Relaxed structures from a DFT study of interstitial Ti in Dy2O3 (Ia-3)

They can include metastable forms and reference structures, such as a clean host or a free molecule. Learned potentials proposed many of the starting structures, and made any amorphous part.

A periodic cell (Dy32O48Ti, charge +3, atomic moments summing to 1 μB), relaxed in r2SCAN with forces of up to 0.30 eV/Å left:
81
Lattice="0 0 -10.5989 0 10.5989 0 10.5989 0 0" pbc="T T T"
Dy 7.915 7.61 -10.591
O 3.801 1.381 -9.563
O 6.787 3.917 -9.57
O 1.497 6.692 -9.545
O 9.127 9.27 -9.401
O 6.641 1.113 -9.161
O 9.832 1.308 -9.168
O 1.021 3.849 -9.241
O 6.322 6.795 -9.224
O 4.245 9.121 -9.225
O 3.906 4.258 -9.123
O 9.19 6.281 -9.131
O 1.277 9.624 -9.037
Dy 5.264 2.697 -8.303
Dy 10.576 7.722 -8.308
Ti 0.005 0.001 -7.95
Dy 7.973 0 -7.95
Dy 3.102 0 -7.95
Dy 2.339 5.3 -7.95
Dy 7.554 5.299 -7.95
Dy 10.577 2.878 -7.592
Dy 5.264 7.902 -7.597
O 1.277 0.975 -6.863
O 9.19 4.319 -6.769
O 3.906 6.342 -6.777
O 4.245 1.479 -6.675
O 6.322 3.805 -6.676
O 1.021 6.751 -6.659
O 9.831 9.292 -6.733
O 6.641 9.486 -6.739
O 9.127 1.329 -6.5
O 1.497 3.908 -6.355
O 6.787 6.682 -6.331
O 3.801 9.219 -6.337
Dy 2.689 2.34 -5.287
Dy 7.915 2.989 -5.309
Dy 5.29 5.312 -5.286
Dy 2.629 7.62 -5.292
Dy 7.913 8.267 -5.253
Dy 5.263 10.577 -5.257
Dy 10.595 5.298 -5.246
Dy 10.531 0.092 -5.013
O 6.8 1.351 -4.286
O 3.796 3.925 -4.264
O 9.098 6.671 -4.253
O 1.461 9.272 -4.238
O 1.1 1.56 -3.911
O 9.535 3.776 -3.938
O 4.236 6.804 -3.922
O 6.354 9.069 -3.921
O 3.943 1.055 -3.8
O 6.675 4.249 -3.82
O 1.368 6.345 -3.796
O 9.193 9.531 -3.758
Dy 5.299 2.675 -2.995
Dy 0.005 7.902 -2.988
Dy 2.368 0 -2.651
Dy 7.551 0 -2.65
Dy 2.992 5.3 -2.651
Dy 8.265 5.3 -2.651
Dy 0.006 2.697 -2.313
Dy 5.299 7.924 -2.306
O 9.193 1.068 -1.544
O 1.368 4.255 -1.505
O 6.675 6.35 -1.481
O 3.943 9.545 -1.502
O 6.355 1.53 -1.38
O 4.237 3.795 -1.379
O 9.535 6.823 -1.364
O 1.1 9.04 -1.39
O 1.461 1.328 -1.063
O 9.098 3.929 -1.048
O 3.796 6.675 -1.038
O 6.8 9.248 -1.015
Dy 10.53 10.508 -0.288
Dy 10.595 5.302 -0.055
Dy 5.263 0.023 -0.044
Dy 7.914 2.332 -0.048
Dy 2.629 2.98 -0.009
Dy 5.29 5.288 -0.015
Dy 2.688 8.26 -0.014

A periodic cell (Dy64O96Ti, charge +4), relaxed in r2SCAN:
161
Lattice="-10.5989 -10.5989 0 -10.5989 0 -10.5989 0 -10.5989 -10.5989" pbc="T T T"
O -12.055 -11.941 -20
O -14.853 -14.422 -19.822
O -17.288 -16.957 -19.723
Dy -13.612 -15.945 -18.544
Dy -13.213 -10.6 -18.549
Ti -10.456 -10.597 -18.546
Dy -15.924 -13.293 -18.217
Dy -10.631 -7.666 -18.179
O -9.288 -9.649 -17.516
O -17.26 -14.867 -17.399
O -11.273 -11.831 -17.412
O -16.955 -19.698 -17.273
O -14.859 -17.409 -17.272
O -14.504 -11.72 -17.343
O -12.051 -9.259 -17.098
O -19.708 -17.302 -16.954
O -14.392 -14.535 -16.938
Dy -13.237 -18.214 -15.905
Dy -15.884 -15.901 -15.896
Dy -18.535 -13.592 -15.895
Dy -15.936 -10.61 -15.865
Dy -7.877 -8.249 -15.862
Dy -10.593 -5.259 -15.851
Dy -13.315 -12.965 -15.814
Dy -10.683 -10.496 -15.584
O -17.392 -17.27 -14.863
O -12.088 -14.529 -14.858
O -9.146 -11.907 -14.854
O -14.369 -9.255 -14.888
O -14.396 -19.821 -14.848
O -11.645 -17.402 -14.518
O -16.932 -14.413 -14.523
O -14.844 -12.139 -14.524
O -9.502 -9.03 -14.531
O -11.643 -6.82 -14.541
O -14.52 -16.935 -14.407
O -19.813 -14.86 -14.396
O -9.218 -14.836 -14.395
O -12.01 -11.686 -14.406
O -6.655 -9.531 -14.402
Dy -15.881 -18.523 -13.594
Dy -10.579 -13.275 -13.567
Dy -3.007 -10.604 -13.277
Dy -18.193 -15.898 -13.248
Dy -12.909 -15.898 -13.248
Dy -13.606 -10.594 -13.22
Dy -8.248 -10.588 -13.218
Dy -12.912 -5.299 -13.248
Dy -10.579 -18.521 -12.929
Dy -15.881 -13.273 -12.902
Dy -5.295 -13.259 -12.907
Dy -10.59 -7.925 -12.889
O -12.011 -20.111 -12.09
O -9.218 -16.961 -12.101
O -14.52 -14.862 -12.09
O -17.254 -11.667 -12.094
O -6.647 -11.635 -12.102
O -11.949 -9.568 -12.136
O -9.214 -6.337 -12.1
O -11.645 -14.394 -11.978
O -20.101 -12.167 -11.964
O -9.522 -12.096 -11.979
O -14.84 -9.11 -11.984
O -4.245 -9.059 -11.973
O -6.333 -6.785 -11.973
O -11.643 -3.779 -11.955
O -9.084 -9.222 -11.653
O -12.084 -6.672 -11.656
O -12.087 -17.267 -11.638
O -17.392 -14.527 -11.634
O -6.783 -14.527 -11.648
O -14.396 -11.975 -11.649
O -3.771 -11.943 -11.609
Dy -2.716 -8.232 -10.683
Dy -7.96 -18.225 -10.605
Dy -15.884 -15.896 -10.6
Dy -10.583 -15.854 -10.625
Dy -13.237 -13.582 -10.591
Dy -18.476 -12.949 -10.634
Dy -7.936 -12.91 -10.593
Dy -15.864 -10.594 -10.627
Dy -10.582 -10.607 -10.595
Dy -5.337 -10.587 -10.631
Dy -13.233 -8.298 -10.6
Dy -7.936 -7.606 -10.601
Dy -10.593 -5.339 -10.644
Dy -13.28 -3.007 -10.602
O -9.082 -14.52 -9.552
O -12.076 -11.973 -9.55
O -17.364 -9.229 -9.576
O -14.408 -6.689 -9.567
O -3.793 -6.662 -9.559
O -6.779 -9.215 -9.546
O -9.11 -3.895 -9.542
O -9.59 -17.364 -9.239
O -14.859 -14.387 -9.224
O -16.955 -12.098 -9.224
O -6.305 -12.078 -9.232
O -3.905 -9.477 -9.154
O -11.632 -9.102 -9.241
O -9.537 -6.778 -9.236
O -11.96 -14.861 -9.106
O -9.208 -11.649 -9.106
O -14.523 -9.562 -9.111
O -0.675 -9.367 -9.084
O -6.661 -6.33 -9.097
O -12.006 -4.336 -9.138
O -9.29 -0.948 -8.979
Dy -10.589 -13.245 -8.279
Dy -15.877 -7.932 -8.317
Dy -5.325 -7.905 -8.279
Dy -10.631 -2.931 -8.317
Dy -8.264 -15.867 -7.967
Dy -3.014 -5.252 -7.953
Dy -17.975 -10.599 -7.949
Dy -12.897 -10.599 -7.949
Dy -7.602 -10.598 -7.949
Dy -8.264 -5.33 -7.93
Dy -10.589 -7.953 -7.618
Dy -5.279 -2.666 -7.581
O -14.523 -11.636 -6.786
O -9.208 -9.548 -6.792
O -11.96 -6.337 -6.792
O -1.407 -6.262 -6.76
O -6.689 -4.24 -6.773
O -9.537 -14.42 -6.662
O -11.632 -12.095 -6.656
O -6.305 -9.119 -6.665
O -4.254 -6.776 -6.675
O -9.59 -3.834 -6.659
O -6.779 -11.982 -6.351
O -12.076 -9.224 -6.347
O -9.081 -6.678 -6.345
O -3.809 -3.909 -6.33
O -6.765 -1.369 -6.321
Dy -13.233 -12.9 -5.298
Dy -10.582 -10.59 -5.303
Dy -7.936 -8.288 -5.304
Dy -2.681 -7.591 -5.295
Dy -10.584 -5.343 -5.273
Dy -5.309 -5.285 -5.288
Dy -7.96 -2.972 -5.293
Dy -5.265 -0.005 -5.271
O -9.084 -11.975 -4.245
O -6.783 -6.671 -4.249
O -1.485 -3.926 -4.241
O -9.522 -9.101 -3.918
O -6.354 -3.782 -3.926
O -4.241 -1.489 -3.914
O -11.949 -11.629 -3.761
O -6.647 -9.563 -3.795
O -3.913 -6.354 -3.815
Dy -10.59 -13.272 -3.008
Dy -5.295 -7.939 -2.99
Dy -8.249 -10.61 -2.678
Dy -7.601 -5.299 -2.65
O -3.913 -4.245 -1.485
O -6.354 -6.817 -1.373
O -9.147 -9.29 -1.043
Dy -10.683 -10.702 -0.312
Dy -5.309 -5.313 -0.011

A periodic cell (Dy64O96Ti, charge +2, atomic moments summing to 1.8 μB), relaxed in r2SCAN:
161
Lattice="-10.5989 -10.5989 0 -10.5989 0 -10.5989 0 -10.5989 -10.5989" pbc="T T T"
O -12.225 -11.998 -20.011
O -14.712 -14.272 -19.798
O -17.261 -16.914 -19.707
Dy -13.574 -16.085 -18.566
Ti -13.249 -13.248 -18.548
Dy -12.923 -10.412 -18.529
Dy -16.085 -13.267 -18.223
Dy -10.575 -7.934 -18.194
O -14.499 -11.785 -17.524
O -17.282 -14.894 -17.367
O -9.236 -9.582 -17.389
O -16.956 -19.695 -17.278
O -14.844 -17.417 -17.268
O -11.785 -12.225 -17.298
O -14.272 -14.498 -17.085
O -19.707 -17.278 -16.938
O -12.068 -9.215 -16.902
Dy -13.232 -18.23 -15.875
Dy -15.887 -15.917 -15.888
Dy -18.563 -13.602 -15.874
Dy -10.589 -10.61 -15.879
Dy -7.951 -8.295 -15.9
Dy -13.267 -12.923 -15.712
O -14.414 -19.821 -14.859
O -17.375 -17.259 -14.879
O -9.107 -11.977 -14.855
O -14.408 -9.235 -14.882
O -12.101 -14.54 -14.818
O -11.634 -17.397 -14.524
O -16.914 -14.408 -14.535
O -14.894 -12.068 -14.515
O -9.579 -9.121 -14.538
O -11.639 -6.79 -14.518
O -14.519 -16.941 -14.406
O -19.817 -14.858 -14.407
O -9.225 -14.863 -14.399
O -11.968 -11.653 -14.379
O -6.683 -9.544 -14.408
Dy -15.905 -18.548 -13.594
Dy -10.576 -13.264 -13.566
Dy -18.201 -15.896 -13.25
Dy -2.993 -10.582 -13.273
Dy -12.895 -5.323 -13.263
Dy -12.905 -15.915 -13.223
Dy -13.602 -10.575 -13.233
Dy -8.295 -10.592 -13.248
Dy -10.592 -18.547 -12.903
Dy -15.908 -13.246 -12.892
Dy -5.322 -13.232 -12.93
Dy -10.601 -7.947 -12.902
O -11.978 -20.154 -12.09
O -9.215 -16.953 -12.089
O -14.525 -14.847 -12.101
O -17.279 -11.638 -12.09
O -6.673 -11.633 -12.098
O -11.978 -9.541 -12.1
O -9.238 -6.319 -12.076
O -11.635 -14.41 -11.959
O -20.182 -12.089 -11.962
O -9.56 -12.083 -11.975
O -14.858 -9.108 -11.979
O -4.264 -9.099 -11.973
O -6.354 -6.789 -11.982
O -11.603 -3.83 -11.982
O -17.4 -14.518 -11.656
O -3.797 -11.957 -11.679
O -9.108 -9.215 -11.653
O -12.083 -17.274 -11.638
O -6.791 -14.519 -11.641
O -14.402 -11.967 -11.648
O -12.089 -6.662 -11.615
Dy -13.23 -2.975 -10.785
Dy -10.61 -21.178 -10.608
Dy -7.947 -18.201 -10.597
Dy -15.897 -15.889 -10.603
Dy -10.594 -15.897 -10.59
Dy -5.309 -15.887 -10.618
Dy -13.244 -13.586 -10.595
Dy -18.533 -12.894 -10.623
Dy -7.974 -12.904 -10.616
Dy -15.893 -10.603 -10.594
Dy -10.608 -10.594 -10.598
Dy -5.307 -10.59 -10.607
Dy -13.251 -8.306 -10.608
Dy -2.666 -8.267 -10.622
Dy -7.949 -7.603 -10.606
Dy -10.579 -5.309 -10.588
O -12.098 -11.966 -9.553
O -17.389 -9.218 -9.559
O -6.799 -9.225 -9.564
O -14.429 -6.682 -9.595
O -3.812 -6.659 -9.562
O -9.097 -14.524 -9.548
O -9.079 -3.929 -9.544
O -9.541 -17.4 -9.219
O -14.853 -14.399 -9.231
O -16.948 -12.094 -9.231
O -6.379 -12.101 -9.241
O -11.649 -9.097 -9.225
O -1.054 -9.079 -9.229
O -9.556 -6.791 -9.22
O -11.966 -14.853 -9.1
O -9.238 -11.635 -9.112
O -14.53 -9.549 -9.103
O -3.941 -9.518 -9.096
O -6.675 -6.338 -9.114
O -9.216 -1.004 -9.13
O -11.999 -4.113 -8.973
Dy -10.602 -13.244 -8.287
Dy -15.922 -7.964 -8.303
Dy -5.316 -7.924 -8.293
Dy -10.412 -2.631 -8.274
Dy -18.191 -10.589 -7.951
Dy -7.631 -10.575 -7.965
Dy -2.988 -5.296 -7.953
Dy -8.306 -15.908 -7.947
Dy -12.91 -10.602 -7.945
Dy -8.267 -5.322 -7.933
Dy -10.582 -7.973 -7.605
Dy -5.296 -2.653 -7.611
O -14.531 -11.644 -6.798
O -9.223 -9.56 -6.784
O -11.957 -6.379 -6.802
O -1.368 -6.348 -6.795
O -6.66 -4.262 -6.786
O -9.549 -14.402 -6.667
O -11.644 -12.097 -6.667
O -6.342 -9.107 -6.678
O -4.249 -6.801 -6.673
O -9.518 -3.797 -6.657
O -6.819 -11.968 -6.354
O -6.801 -1.373 -6.35
O -12.086 -9.238 -6.336
O -9.099 -6.673 -6.334
O -3.8 -3.931 -6.345
Dy -10.603 -15.893 -5.304
Dy -13.253 -12.91 -5.303
Dy -15.903 -10.6 -5.309
Dy -10.6 -10.608 -5.295
Dy -5.319 -10.589 -5.31
Dy -7.949 -8.294 -5.292
Dy -2.647 -7.592 -5.29
Dy -10.591 -5.307 -5.291
Dy -5.29 -5.303 -5.3
Dy -7.924 -2.993 -5.282
O -9.097 -11.978 -4.242
O -6.79 -6.683 -4.245
O -1.496 -3.931 -4.25
O -9.544 -9.108 -3.916
O -6.338 -3.815 -3.923
O -4.263 -1.487 -3.939
O -11.972 -11.649 -3.797
O -6.66 -9.579 -3.822
O -3.92 -6.357 -3.798
Dy -10.589 -13.251 -3.006
Dy -5.298 -7.951 -2.996
Dy -8.296 -10.6 -2.648
Dy -7.603 -5.306 -2.65
O -3.93 -4.245 -1.52
O -6.319 -6.776 -1.361
O -9.122 -9.238 -1.019

A periodic cell (Dy64O96Ti, atomic moments summing to 2 μB), relaxed in r2SCAN with forces of up to 0.11 eV/Å left:
161
Lattice="-10.5989 -10.5989 0 -10.5989 0 -10.5989 0 -10.5989 -10.5989" pbc="T T T"
Dy -15.886 -15.892 -21.185
Dy -10.602 -10.61 -21.187
O -12.084 -11.997 -20.08
O -14.773 -14.403 -19.795
O -17.266 -16.934 -19.696
Dy -12.923 -10.468 -18.562
Dy -13.552 -16.001 -18.506
Ti -13.245 -13.252 -18.545
Dy -16.029 -13.239 -18.224
Dy -10.588 -7.935 -18.202
O -17.316 -14.873 -17.379
O -14.497 -11.725 -17.395
O -9.227 -9.556 -17.4
O -16.949 -19.695 -17.273
O -14.852 -17.414 -17.251
O -11.724 -12.045 -17.313
O -14.46 -14.488 -17.016
O -19.707 -17.272 -16.939
O -12.078 -9.185 -16.925
Dy -10.665 -15.831 -15.966
Dy -13.235 -18.235 -15.876
Dy -15.898 -15.889 -15.901
Dy -18.563 -13.596 -15.889
Dy -15.888 -10.611 -15.905
Dy -10.603 -10.601 -15.91
Dy -7.953 -8.291 -15.899
Dy -13.211 -12.948 -15.797
O -14.417 -19.826 -14.854
O -17.399 -17.264 -14.864
O -9.101 -11.97 -14.855
O -14.4 -9.233 -14.864
O -12.1 -14.532 -14.75
O -11.644 -17.388 -14.528
O -16.942 -14.398 -14.527
O -14.869 -12.092 -14.502
O -9.565 -9.101 -14.534
O -11.64 -6.79 -14.525
O -14.529 -16.941 -14.401
O -19.825 -14.857 -14.408
O -9.229 -14.852 -14.409
O -11.952 -11.648 -14.386
O -6.678 -9.55 -14.409
Dy -15.91 -18.544 -13.595
Dy -10.577 -13.263 -13.562
Dy -18.207 -15.898 -13.252
Dy -8.295 -10.589 -13.253
Dy -2.995 -10.586 -13.267
Dy -12.9 -5.309 -13.262
Dy -12.905 -15.915 -13.222
Dy -13.593 -10.599 -13.245
Dy -10.589 -18.545 -12.912
Dy -15.9 -13.247 -12.898
Dy -5.32 -13.238 -12.927
Dy -10.599 -7.946 -12.907
O -11.97 -20.157 -12.095
O -9.22 -16.947 -12.086
O -14.527 -14.85 -12.091
O -17.275 -11.643 -12.086
O -6.675 -11.637 -12.098
O -11.975 -9.547 -12.102
O -9.233 -6.333 -12.096
O -20.162 -12.099 -11.966
O -9.556 -12.08 -11.971
O -14.854 -9.111 -11.975
O -4.262 -9.1 -11.974
O -6.35 -6.789 -11.978
O -11.623 -3.817 -12.012
O -11.629 -14.407 -11.938
O -3.81 -11.955 -11.699
O -12.078 -17.277 -11.634
O -17.402 -14.524 -11.649
O -6.796 -14.524 -11.641
O -14.4 -11.97 -11.638
O -9.109 -9.22 -11.649
O -12.097 -6.67 -11.641
Dy -13.258 -2.972 -10.728
Dy -7.941 -18.205 -10.6
Dy -15.902 -15.889 -10.603
Dy -10.593 -15.902 -10.587
Dy -13.245 -13.591 -10.595
Dy -18.543 -12.904 -10.599
Dy -7.968 -12.904 -10.612
Dy -15.894 -10.602 -10.594
Dy -10.609 -10.596 -10.603
Dy -5.284 -10.616 -10.582
Dy -13.251 -8.3 -10.6
Dy -2.659 -8.271 -10.621
Dy -7.954 -7.603 -10.609
Dy -10.608 -5.295 -10.596
O -12.099 -11.971 -9.553
O -17.387 -9.222 -9.555
O -6.799 -9.224 -9.56
O -14.408 -6.697 -9.567
O -3.806 -6.654 -9.566
O -9.101 -14.524 -9.549
O -9.083 -3.945 -9.55
O -9.543 -17.4 -9.223
O -14.853 -14.4 -9.227
O -16.935 -12.097 -9.228
O -6.405 -12.087 -9.243
O -11.647 -9.107 -9.227
O -1.046 -9.075 -9.239
O -9.555 -6.796 -9.228
O -12.011 -4.173 -9.152
O -11.969 -14.855 -9.094
O -9.246 -11.633 -9.106
O -14.528 -9.56 -9.099
O -3.942 -9.497 -9.111
O -6.67 -6.344 -9.117
O -9.197 -1.031 -9.107
Dy -10.601 -13.246 -8.291
Dy -15.9 -7.954 -8.292
Dy -5.313 -7.931 -8.295
Dy -10.496 -2.687 -8.253
Dy -18.196 -10.596 -7.952
Dy -7.628 -10.579 -7.96
Dy -2.991 -5.298 -7.953
Dy -8.303 -15.903 -7.947
Dy -12.906 -10.602 -7.945
Dy -8.262 -5.32 -7.935
Dy -10.581 -7.976 -7.605
Dy -5.295 -2.653 -7.607
O -14.526 -11.644 -6.798
O -9.221 -9.564 -6.779
O -11.966 -6.449 -6.801
O -1.369 -6.336 -6.799
O -6.637 -4.268 -6.792
O -9.564 -14.401 -6.669
O -11.642 -12.103 -6.669
O -6.342 -9.103 -6.673
O -4.25 -6.797 -6.675
O -9.447 -3.798 -6.665
O -6.823 -11.96 -6.349
O -12.091 -9.26 -6.328
O -9.109 -6.668 -6.346
O -3.793 -3.929 -6.344
O -6.79 -1.371 -6.348
Dy -10.603 -15.895 -5.304
Dy -13.251 -12.907 -5.301
Dy -15.902 -10.596 -5.309
Dy -10.595 -10.61 -5.294
Dy -7.952 -8.286 -5.291
Dy -2.647 -7.596 -5.297
Dy -5.287 -5.304 -5.295
Dy -7.922 -2.993 -5.282
O -6.787 -6.678 -4.25
O -1.497 -3.929 -4.263
O -9.096 -11.975 -4.244
O -9.549 -9.111 -3.92
O -6.333 -3.82 -3.921
O -4.265 -1.492 -3.945
O -11.972 -11.648 -3.8
O -6.665 -9.569 -3.808
O -3.922 -6.356 -3.798
Dy -10.595 -13.25 -3.003
Dy -5.301 -7.956 -2.992
Dy -7.612 -5.308 -2.653
Dy -8.291 -10.598 -2.642
O -3.938 -4.25 -1.521
O -6.33 -6.791 -1.365
O -9.104 -9.232 -1.031

A periodic cell (Dy64O96Ti, charge -1, atomic moments summing to 1.2 μB), relaxed in r2SCAN:
161
Lattice="-10.5989 -10.5989 0 -10.5989 0 -10.5989 0 -10.5989 -10.5989" pbc="T T T"
O -12.117 -11.992 -20.06
O -14.76 -14.377 -19.811
O -17.269 -16.931 -19.699
Dy -13.558 -16.024 -18.556
Ti -13.248 -13.249 -18.548
Dy -12.939 -10.473 -18.54
Dy -16.029 -13.252 -18.222
Dy -10.59 -7.942 -18.205
O -17.301 -14.883 -17.367
O -14.513 -11.755 -17.402
O -9.229 -9.567 -17.397
O -16.955 -19.703 -17.274
O -11.737 -12.119 -17.285
O -14.857 -17.439 -17.25
O -14.381 -14.506 -17.036
O -19.708 -17.272 -16.942
O -12.058 -9.194 -16.906
Dy -13.238 -18.229 -15.878
Dy -15.868 -15.885 -15.91
Dy -10.606 -15.891 -15.903
Dy -18.557 -13.59 -15.884
Dy -10.611 -10.622 -15.909
Dy -7.955 -8.287 -15.899
Dy -13.271 -12.931 -15.759
O -14.417 -19.827 -14.859
O -17.385 -17.261 -14.867
O -9.1 -11.979 -14.853
O -12.088 -14.54 -14.804
O -14.396 -9.226 -14.846
O -11.634 -17.396 -14.517
O -16.938 -14.4 -14.524
O -14.881 -12.058 -14.483
O -9.567 -9.115 -14.536
O -11.641 -6.792 -14.532
O -14.518 -16.941 -14.4
O -19.825 -14.857 -14.411
O -9.221 -14.861 -14.397
O -11.961 -11.648 -14.37
O -6.679 -9.55 -14.411
Dy -15.907 -18.542 -13.596
Dy -10.58 -13.259 -13.569
Dy -18.211 -15.898 -13.254
Dy -8.294 -10.591 -13.254
Dy -2.992 -10.586 -13.267
Dy -12.905 -5.314 -13.268
Dy -12.906 -15.912 -13.23
Dy -13.592 -10.584 -13.229
Dy -10.591 -18.554 -12.901
Dy -15.904 -13.245 -12.899
Dy -5.319 -13.238 -12.928
Dy -10.598 -7.942 -12.913
O -11.979 -20.155 -12.097
O -9.219 -16.947 -12.086
O -14.521 -14.85 -12.093
O -17.271 -11.64 -12.086
O -6.677 -11.637 -12.1
O -11.971 -9.542 -12.092
O -9.234 -6.335 -12.084
O -11.634 -14.407 -11.955
O -20.159 -12.098 -11.973
O -9.559 -12.082 -11.971
O -14.856 -9.106 -11.965
O -4.264 -9.101 -11.98
O -6.346 -6.787 -11.979
O -11.616 -3.84 -12.014
O -17.392 -14.524 -11.652
O -3.81 -11.958 -11.693
O -12.101 -6.673 -11.651
O -12.081 -17.269 -11.638
O -6.798 -14.518 -11.644
O -14.401 -11.97 -11.631
O -9.109 -9.221 -11.649
Dy -13.226 -2.967 -10.738
Dy -7.943 -18.21 -10.597
Dy -15.899 -15.89 -10.603
Dy -10.593 -15.902 -10.588
Dy -5.288 -15.875 -10.588
Dy -13.244 -13.587 -10.596
Dy -18.54 -12.907 -10.613
Dy -7.966 -12.905 -10.611
Dy -15.894 -10.601 -10.591
Dy -10.608 -10.593 -10.601
Dy -5.293 -10.606 -10.594
Dy -0.03 -10.612 -10.587
Dy -13.247 -8.29 -10.598
Dy -2.66 -8.268 -10.619
Dy -7.951 -7.605 -10.608
Dy -10.62 -5.301 -10.569
O -9.104 -14.521 -9.551
O -12.098 -11.97 -9.552
O -17.388 -9.225 -9.555
O -6.798 -9.224 -9.565
O -14.44 -6.704 -9.591
O -3.807 -6.656 -9.562
O -9.068 -3.943 -9.548
O -9.542 -17.393 -9.223
O -14.851 -14.398 -9.229
O -16.939 -12.098 -9.227
O -6.394 -12.082 -9.24
O -11.644 -9.109 -9.221
O -1.041 -9.059 -9.247
O -9.543 -6.8 -9.219
O -11.969 -14.852 -9.099
O -9.244 -11.636 -9.109
O -14.526 -9.559 -9.097
O -3.945 -9.508 -9.127
O -6.666 -6.342 -9.114
O -11.984 -4.144 -9.096
O -9.197 -1.016 -9.13
Dy -10.601 -13.245 -8.287
Dy -15.908 -7.956 -8.292
Dy -5.307 -7.94 -8.289
Dy -10.468 -2.646 -8.275
Dy -18.2 -10.595 -7.951
Dy -7.635 -10.576 -7.96
Dy -2.989 -5.298 -7.952
Dy -8.298 -15.902 -7.947
Dy -12.91 -10.601 -7.946
Dy -8.263 -5.322 -7.938
Dy -10.591 -7.958 -7.61
Dy -5.297 -2.654 -7.611
O -14.529 -11.645 -6.799
O -9.233 -9.556 -6.784
O -11.953 -6.391 -6.771
O -1.373 -6.339 -6.801
O -6.655 -4.263 -6.789
O -9.559 -14.399 -6.671
O -11.646 -12.099 -6.67
O -6.356 -9.099 -6.679
O -4.254 -6.79 -6.677
O -9.505 -3.817 -6.658
O -6.83 -11.956 -6.35
O -12.092 -9.242 -6.336
O -9.101 -6.675 -6.333
O -3.8 -3.929 -6.346
O -6.794 -1.377 -6.347
Dy -10.603 -15.896 -5.307
Dy -13.253 -12.91 -5.302
Dy -15.904 -10.596 -5.31
Dy -10.598 -10.607 -5.295
Dy -5.278 -10.597 -5.33
Dy -7.948 -8.293 -5.29
Dy -2.652 -7.609 -5.3
Dy -5.29 -5.305 -5.297
Dy -7.933 -2.993 -5.287
O -1.498 -3.928 -4.267
O -9.105 -11.973 -4.247
O -6.79 -6.677 -4.25
O -9.553 -9.111 -3.919
O -6.34 -3.816 -3.927
O -4.265 -1.491 -3.943
O -11.976 -11.647 -3.806
O -6.664 -9.563 -3.814
O -3.927 -6.356 -3.806
Dy -10.594 -13.252 -3
Dy -5.3 -7.957 -2.985
Dy -8.286 -10.599 -2.644
Dy -7.604 -5.307 -2.644
O -3.938 -4.251 -1.528
O -6.331 -6.783 -1.362
O -9.112 -9.236 -1.031
